Calculated properties

At the DFT-PBEsol level, TaPt7 [Fm-3m, #225] shows a DOS within ~0.2 eV of E_F of 0.926 states/eV per atom. In experiments on unstrained LaAlO3 (rhombohedral perovskite, R-3c), the band gap is 5.5 eV (single crystal, 300 K, VUV optical absorption). According to LAK, rhombohedral lanthanum aluminate [R-3c, #167] ((10-10)-plane biaxial strain: +2%) has a calculated VBM–CBM gap of 4.5 eV. According to HSE03, TiSTe [P3m1, #156] ((0001)-plane biaxial strain: +1.2%) has a DOS within ~0.2 eV of E_F of 0.236 states/eV per atom. At the DFT-HSE06 level, Cs2SiH6 [Fm-3m, #225] (under uniaxial strain of -1% in the [001] direction) shows a calculated direct band gap of 3.784 eV, an E(ε) − E(0) of 0.152 meV atom⁻¹ and a uniaxial stress (tension positive) of -0.222 GPa.